Calculated properties

MgCo6Ge6 (P6/mmm) was studied in DFT (r2SCAN), where its volume equals 13 Å³/atom. In experiments on it, the volume is 13.27 Å³/atom (diffraction).
SrCu4Al2 (I4/mcm) was studied in DFT (r2SCAN), where its volume equals 16 Å³/atom.
SrCu2GeSe4 (Ama2) was studied in DFT (r2SCAN), where its volume equals 24 Å³/atom.
Within DFT (r2SCAN), Hf3Ni7Si4 (C2/m) is found to have a volume of 13 Å³/atom.